Calculations on orthorhombic CoC4N2H4Cl2 in Cmmm, No. 65 with rVV10 yield a lattice parameter a of 6.687 Å, a unit cell dimension b of 12.06 Å, a c-axis length of 3.561 Å, a mass per unit volume of 2.429 g/cc and an average nearest-neighbor distance ⟨d_NN⟩ of 1.398 Å. In the lab, it shows a = 7.104, b = 12.001, c = 3.538 Å (180 K, diffraction, on the paper's own axes).

With DFT-r2SCAN, we obtain for monoclinic K2BiSbO4 in C2, No. 5 a lattice parameter a of 7.890 Å, a unit cell dimension b of 8.101 Å, a c-axis length of 5.787 Å, a mass per unit volume of 5.193 g/cc, an average nearest-neighbor distance ⟨d_NN⟩ of 2.191 Å and a conventional unit cell angle β of 125.1 deg.

Calculations on tetragonal Ca2LaInSi in I4mm, No. 107 (biaxially strained by -1.5% in the (001) plane) with DFT-r2SCAN yield a lattice parameter a of 4.601 Å, a c-axis length of 13.72 Å, a mass per unit volume of 4.138 g/cc, an average nearest-neighbor distance ⟨d_NN⟩ of 2.948 Å, a distance from indium to the closest atom in its first coordination shell of 2.616 Å and a maximum distance from In to its first-shell neighbors of 2.616 Å.

With DFT-r2SCAN, we obtain for C14 TiCr2 a lattice parameter a of 4.855 Å, a c-axis length of 7.784 Å, a mass per unit volume of 6.347 g/cc, an average nearest-neighbor distance ⟨d_NN⟩ of 2.519 Å, a distance from chromium to the closest atom in its first coordination shell of 2.381 Å and a maximum distance from Cr to its first-shell neighbors of 2.841 Å. In experiments on it, a = 4.932, c = 7.961 Å (MgZn2 type (C14), high-temperature phase).

Calculations on orthorhombic C3H20N4S10 in Fmm2, No. 42 with r2SCAN+D3(BJ) yield a lattice parameter a of 8.031 Å, a unit cell dimension b of 19.55 Å, a c-axis length of 12.76 Å, a mass per unit volume of 1.435 g/cc, an average nearest-neighbor distance ⟨d_NN⟩ of 1.281 Å and a distance from sulfur to the closest atom in its first coordination shell of 1.368 Å.

With DFT-r2SCAN, we obtain for tetragonal GaN in P42/mnm, No. 136 a lattice parameter a of 5.477 Å, a c-axis length of 3.189 Å, a mass per unit volume of 5.813 g/cc and an average nearest-neighbor distance ⟨d_NN⟩ of 1.920 Å. Experimentally, GaN (zincblende, wurtzite) has a density of 6.1 g/cm³ (300 K).

With DFT-HSE06, we obtain for triclinic ordered Mg0.5Zn0.5S in P1, No. 1 (Cm ordering) a lattice parameter a of 3.911 Å, a unit cell dimension b of 6.782 Å, a c-axis length of 6.794 Å, a mass per unit volume of 3.005 g/cc and an average nearest-neighbor distance ⟨d_NN⟩ of 2.375 Å.

With DFT-r2SCAN, we obtain for orthorhombic TiNi2Si6 in Immm, No. 71 (biaxially strained by -2% in the (010) plane) a lattice parameter a of 3.574 Å, a unit cell dimension b of 6.621 Å, a c-axis length of 10.43 Å, a mass per unit volume of 4.489 g/cc, an average nearest-neighbor distance ⟨d_NN⟩ of 2.372 Å and a distance from silicon to the closest atom in its first coordination shell of 2.320 Å.

Calculations on monoclinic C2H12B2N2 in P21/c, No. 14 with r2SCAN+rVV10 yield a lattice parameter a of 4.497 Å, a unit cell dimension b of 6.696 Å, a c-axis length of 9.608 Å, a mass per unit volume of 1.110 g/cc, an average nearest-neighbor distance ⟨d_NN⟩ of 1.113 Å and a conventional unit cell angle β of 117.6 deg. Measurements on it find a = 4.576, b = 6.811 Å (single crystal, 100 K, single-crystal diffraction, on the paper's own axes).

With PBE+U, we obtain for rhombohedral Cs2CuCo3F12 in R-3m, No. 166 a lattice parameter a of 7.415 Å and a c-axis length of 17.86 Å.

Calculations on monoclinic ordered Zr0.5Ti0.5N in C2, No. 5 with DFT-r2SCAN yield a lattice parameter a of 10.85 Å, a unit cell dimension b of 6.278 Å, a c-axis length of 5.410 Å, a mass per unit volume of 6.387 g/cc, an average nearest-neighbor distance ⟨d_NN⟩ of 2.158 Å and a conventional unit cell angle β of 109.4 deg.

Calculations on tetragonal CoGe2 in P42/mnm, No. 136 with DFT-r2SCAN yield a lattice parameter a of 5.639 Å, a c-axis length of 3.117 Å, a mass per unit volume of 6.842 g/cc, an average nearest-neighbor distance ⟨d_NN⟩ of 2.281 Å, a distance from germanium to the closest atom in its first coordination shell of 2.281 Å and a maximum distance from Ge to its first-shell neighbors of 2.311 Å. Measurements on CoGe2 (face-centered orthorhombic) find a density of 7.5 g/cm³.

Calculations on B20 CrGe in P213 (at 9 GPa) with DFT-PBEsol yield a lattice parameter a of 4.629 Å, a mass per unit volume of 8.346 g/cc, an average nearest-neighbor distance ⟨d_NN⟩ of 2.347 Å, a distance from chromium to the closest atom in its first coordination shell of 2.347 Å, a maximum distance from Cr to its first-shell neighbors of 2.840 Å and a relative volume variation of -4.485 %. As measured, CrGe (FeSi type (B20), P213) at ambient pressure has a = 4.8 Å.

With DFT-r2SCAN, we obtain for orthorhombic Zr2MnCu in Immm, No. 71 (biaxially strained by +1.5% in the (001) plane) a lattice parameter a of 6.495 Å, a unit cell dimension b of 6.544 Å, a c-axis length of 12.70 Å, a mass per unit volume of 7.403 g/cc, an average nearest-neighbor distance ⟨d_NN⟩ of 2.777 Å and a distance from copper to the closest atom in its first coordination shell of 2.787 Å.

With DFT-r2SCAN, we obtain for tetragonal Ti5Te4 in I4/m, No. 87 (pressure: 0.5 GPa) a lattice parameter a of 10.18 Å, a c-axis length of 3.746 Å, a mass per unit volume of 6.420 g/cc, an average nearest-neighbor distance ⟨d_NN⟩ of 2.792 Å, a distance from tellurium to the closest atom in its first coordination shell of 2.779 Å and a maximum distance from Te to its first-shell neighbors of 2.899 Å. Experiment gives Ti5Te4 (tetragonal, I4/m) at ambient pressure a = 10.164, c = 3.772 Å.

Calculations on tetragonal Cr8Al in I4/mmm, No. 139 with DFT-PBEsol yield a lattice parameter a of 8.538 Å, a c-axis length of 2.822 Å, a mass per unit volume of 7.152 g/cc and an average nearest-neighbor distance ⟨d_NN⟩ of 2.402 Å.

Calculations on hexagonal Ti3AlC2 in P63/mmc, No. 194 (biaxially strained by -1% in the (11-20) plane) with DFT-r2SCAN yield a lattice parameter a of 3.049 Å, a c-axis length of 18.45 Å, a mass per unit volume of 4.320 g/cc, an average nearest-neighbor distance ⟨d_NN⟩ of 2.212 Å, a distance from carbon to the closest atom in its first coordination shell of 2.058 Å and a maximum distance from C to its first-shell neighbors of 2.190 Å. When unstrained Ti3AlC2 (312 MAX phase, P63/mmc) is measured, a = 3.078, c = 18.579 Å (polycrystal, XRD Rietveld refinement). When unstrained Ti3AlC2 (P63/mmc) is measured, the density is 4.21 g/cm³.

With r2SCAN+D3(BJ), we obtain for trigonal Hf3SnSe3Te5 in P3m1, No. 156 (pressure: 3 GPa) a lattice parameter a of 3.843 Å, a c-axis length of 25.07 Å, a mass per unit volume of 7.918 g/cc, an average nearest-neighbor distance ⟨d_NN⟩ of 2.763 Å and a mean bond length between the Sn site and its 6 nearest neighbours of 2.789 Å.

Calculations on monoclinic Ga4Al2AsSb5 in C2, No. 5 (biaxially strained by +0.5% in the (001) plane) with DFT-HSE06 yield a lattice parameter a of 13.63 Å, a unit cell dimension b of 6.097 Å, a c-axis length of 8.569 Å, a mass per unit volume of 5.005 g/cc, an average nearest-neighbor distance ⟨d_NN⟩ of 2.584 Å and a distance from antimony to the closest atom in its first coordination shell of 2.638 Å.

With DFT-HSE06, we obtain for monoclinic Cd3HgZn6S10 in Pm, No. 6 a lattice parameter a of 6.850 Å, a unit cell dimension b of 3.958 Å, a c-axis length of 16.50 Å, a mass per unit volume of 4.688 g/cc, an average nearest-neighbor distance ⟨d_NN⟩ of 2.386 Å and a conventional unit cell angle β of 97.96 deg.

With r2SCAN+D3(BJ), we obtain for Ta2Te3 in C2/m (-1.5% uniaxial strain along [010]) a lattice parameter a of 14.69 Å, a unit cell dimension b of 3.463 Å, a c-axis length of 12.25 Å, a mass per unit volume of 9.473 g/cc, an average nearest-neighbor distance ⟨d_NN⟩ of 2.800 Å and a distance from tellurium to the closest atom in its first coordination shell of 2.780 Å. As measured, Ta2Te3 (C2/m) has b = 3.5, c = 12.237 Å (powder, Guinier X-ray diffraction, on the paper's own axes).

With DFT-r2SCAN, we obtain for WMo5N3 in P3m1 a lattice parameter a of 2.879 Å, a c-axis length of 15.01 Å, a mass per unit volume of 10.88 g/cc, an average nearest-neighbor distance ⟨d_NN⟩ of 2.147 Å, a distance from nitrogen to the closest atom in its first coordination shell of 2.142 Å and a maximum distance from N to its first-shell neighbors of 2.164 Å.

With DFT-r2SCAN, we obtain for monoclinic Hf2V2C3 in C2/m, No. 12 a lattice parameter a of 10.69 Å, a unit cell dimension b of 3.150 Å, a c-axis length of 5.255 Å, a mass per unit volume of 9.745 g/cc, an average nearest-neighbor distance ⟨d_NN⟩ of 2.086 Å and a conventional unit cell angle β of 107.5 deg.

With DFT-HSE06, we obtain for monoclinic Zr4Pt4SnGeSi2 in Pm, No. 6 (uniaxial strain ∥ [001]: +1.2%) a lattice parameter a of 7.559 Å, a unit cell dimension b of 4.346 Å, a c-axis length of 7.657 Å, a mass per unit volume of 9.777 g/cc, an average nearest-neighbor distance ⟨d_NN⟩ of 2.637 Å and a distance from germanium to the closest atom in its first coordination shell of 2.651 Å.

Calculations on orthorhombic Hf3SiC in Cmcm, No. 63 (biaxially strained by -0.8% in the (001) plane) with DFT-r2SCAN yield a lattice parameter a of 3.392 Å, a unit cell dimension b of 10.95 Å, a c-axis length of 8.708 Å, a mass per unit volume of 11.82 g/cc, an average nearest-neighbor distance ⟨d_NN⟩ of 2.355 Å and a distance from hafnium to the closest atom in its first coordination shell of 2.260 Å.

With DFT-r2SCAN, we obtain for orthorhombic YNiGeSi in Cmcm, No. 63 a lattice parameter a of 4.016 Å, a unit cell dimension b of 16.68 Å, a c-axis length of 4.006 Å, a mass per unit volume of 6.148 g/cc and an average nearest-neighbor distance ⟨d_NN⟩ of 2.487 Å.

Calculations on hexagonal ErAgIn in P-62m, No. 189 with DFT-PBEsol (remark: doubtful: the differences between the cells may be largely numerical noise or rounding) yield a lattice parameter a of 7.295 Å and a c-axis length of 4.511 Å.

Calculations on rhombohedral Ga2Al2BAs5 in R3m, No. 160 (uniaxial strain ∥ [0001]: -2.4%) with DFT-HSE06 yield a lattice parameter a of 3.914 Å, a c-axis length of 46.84 Å, a mass per unit volume of 4.639 g/cc, an average nearest-neighbor distance ⟨d_NN⟩ of 2.326 Å, a distance from arsenic to the closest atom in its first coordination shell of 2.043 Å and a maximum distance from As to its first-shell neighbors of 2.427 Å.

Calculations on orthorhombic perovskite KNbO3 with DFT-PBEsol yield a lattice parameter a of 3.961 Å, a unit cell dimension b of 5.680 Å, a c-axis length of 5.698 Å, a mass per unit volume of 4.663 g/cc and an average nearest-neighbor distance ⟨d_NN⟩ of 2.075 Å. In the lab, it shows a = 4.007 Å (perovskite, on the paper's own axes) and a density of 4.621 g/cm³ (orthorhombic, single crystal).

Calculations on tetragonal Zr6RuRh in I4/mmm, No. 139 (biaxially strained by -1.2% in the (001) plane) with DFT-r2SCAN yield a lattice parameter a of 4.604 Å, a c-axis length of 15.06 Å, a mass per unit volume of 7.815 g/cc, an average nearest-neighbor distance ⟨d_NN⟩ of 2.899 Å, a distance from zirconium to the closest atom in its first coordination shell of 2.824 Å and a maximum distance from Zr to its first-shell neighbors of 3.782 Å.

Calculations on tetragonal SrPd2SnP in I4mm, No. 107 (biaxially strained by +1.2% in the (001) plane) with DFT-r2SCAN yield a lattice parameter a of 4.508 Å, a c-axis length of 10.26 Å, a mass per unit volume of 7.170 g/cc, an average nearest-neighbor distance ⟨d_NN⟩ of 2.673 Å, a distance from tin to the closest atom in its first coordination shell of 2.650 Å and a maximum distance from Sn to its first-shell neighbors of 2.685 Å.

With DFT-r2SCAN, we obtain for Li2TaNbO6 in R3 a lattice parameter a of 5.136 Å, a c-axis length of 13.84 Å, a mass per unit volume of 6.046 g/cc and an average nearest-neighbor distance ⟨d_NN⟩ of 1.924 Å.